{"formula": "TaB", "sg": "Cmcm", "xc": "DFT (r2SCAN)", "lowest q = 0 optical phonon frequency ν_opt (minus sign if imaginary) [cm-1]": 169.1}
{"formula": "KNa3TiS4", "sg": "P-43m", "xc": "PET-MAD-S 1.6+D3(BJ) (machine-learned potential)", "lowest q = 0 optical phonon frequency ν_opt (minus sign if imaginary) [cm-1]": 48.13}
{"formula": "TlHfS2Cl", "sg": "P21/m", "xc": "PET-OMAD-S (machine-learned potential)", "lowest q = 0 optical phonon frequency ν_opt (minus sign if imaginary) [cm-1]": 28.37}
{"formula": "intermetallic Sc2HfIr2", "sg": "P-3m1", "case": "uniaxial [11-20] strain of +2.25%", "xc": "HSE12s", "cell volume per atom [Å³/atom]": 19.8}
{"formula": "ZrSSe", "sg": "Pnma", "xc": "r2SCAN-L", "remark": "doubtful: it includes the strain energy of another functional's geometry", "heat of formation [eV atom⁻¹]": -1.56}
{"formula": "chalcopyrite-type ZnGeP2", "case": "-0.5% equibiaxial strain in (110)", "xc": "SevenNet-0 (machine-learned potential)", "strain energy per atom [meV atom⁻¹]": 0.329, "mean biaxial stress (tension positive) [GPa]": -0.513}
{"formula": "Ga3AlN3As", "sg": "P3m1", "case": "+1.2% shear strain between [1-100] and [11-20]", "xc": "PET-OMat-S (machine-learned potential)", "remark": "without LO-TO splitting", "maximum zone-center phonon frequency (no LO-TO splitting) [cm-1]": 610}
{"formula": "KBaSeBr", "sg": "P4/mmm", "xc": "PET-OMAD-S (machine-learned potential)", "heat of formation [eV atom⁻¹]": -1.89}
{"formula": "In4AlAs2P3", "sg": "Imm2", "xc": "PET-OMAD-S (machine-learned potential)", "polycrystalline shear modulus in the Voigt-Reuss-Hill approximation [GPa]": 30.05, "modulus of elasticity (Hill average) [GPa]": 77.69, "Poisson's ratio (Voigt–Reuss–Hill average)": 0.292, "HV (empirical estimate) [GPa]": 4.538, "aggregate compressional wave velocity VP [km/s]": 4.636, "polycrystalline transverse sound velocity [km/s]": 2.510}
{"formula": "aluminum sulfide Al2S3", "sg": "I41md", "xc": "DFT (PBEsol)", "remark": "without LO-TO splitting", "maximum zone-center phonon frequency (no LO-TO splitting) [cm-1]": 534}
{"formula": "SrAg5", "sg": "P6/mmm", "case": "+1.5% biaxial strain in the (11-20) plane", "xc": "CHGNet 0.3.0 (machine-learned potential)", "remark": "without LO-TO splitting", "maximum zone-center phonon frequency (no LO-TO splitting) [cm-1]": 171}
{"formula": "YNbO4", "sg": "C2/m", "xc": "r2SCAN+rVV10", "cell volume per atom [Å³/atom]": 15.2, "observed": "YNbO4 (C2/c): volume = 12.36 Å³/atom (diffraction)"}
{"formula": "cobalt boride CoB", "sg": "P63/mmc", "case": "fixed PtB cell", "xc": "PBEsol+SOC", "DOS within ~0.2 eV of EF [states/eV per atom]": 0.636, "largest local spin magnetic moment μ_spin [μB]": 0.000}
{"formula": "lutetium nitride Lu3N2", "sg": "R-3m", "xc": "DFT (r2SCAN)", "DOS within ~0.2 eV of EF [states/eV per atom]": 0.546, "Drude ħω_p (rms average over x, y and z) [eV]": 3.095, "ωp (basal plane) [eV]": 3.574, "c-axis Drude plasma frequency [eV]": 1.784, "directionally averaged resistivity–mean free path product [10⁻¹⁶ Ω m²]": 17.98, "ρ0λ within the basal plane [10⁻¹⁶ Ω m²]": 13.26}
{"formula": "yttrium scandium aluminum nitride YSc2Al3N6", "sg": "P-3m1", "xc": "rMS-RPBEl", "heat of formation [eV atom⁻¹]": -1.27}
{"formula": "nickel germanide NiGe", "sg": "I41/amd", "xc": "DFT (r2SCAN)", "cell volume per atom [Å³/atom]": 12.7, "observed": "NiGe (Pnma): volume = 13.40 Å³/atom (diffraction)"}
{"formula": "Zn2Si2PSb3", "sg": "C2", "xc": "PBEsol0+SOC", "K0 [GPa]": 69}
{"formula": "Sn4S3O3", "sg": "Cm", "xc": "rVV10", "CBM effective mass [m_e]": 0.85}
{"formula": "W2TaAl3", "sg": "Cmmm", "xc": "DFT (LDA)", "DOS within ~0.2 eV of EF [states/eV per atom]": 0.513}
{"formula": "Ba3SrAu2O4I2", "sg": "Cm", "xc": "optB88-vdW", "cell volume per atom [Å³/atom]": 28.1}
{"formula": "Ga2NP", "sg": "R3m", "case": "-3% biaxial strain in the (0001) plane", "xc": "DFT (r2SCAN)", "ε⊥ (normal to the (0001) plane) [%]": 1.474}
{"formula": "3R-MoTe2", "sg": "R3m", "case": "at 1.5 GPa", "xc": "rev-vdW-DF2", "cell volume per atom [Å³/atom]": 24.8, "observed": "MoTe2 (P63/mmc) at ambient pressure: volume = 24.96 Å³/atom (diffraction)"}
{"formula": "strontium calcium oxide Sr2CaO3", "sg": "P-3m1", "case": "+0.5% equibiaxial strain in (0001)", "xc": "DFT (r2SCAN)", "remark": "without LO-TO splitting", "maximum zone-center phonon frequency (no LO-TO splitting) [cm-1]": 473}
{"formula": "intermetallic Sc2MoAl3", "sg": "R-3m", "xc": "r2SCAN-L", "cell volume per atom [Å³/atom]": 17.9}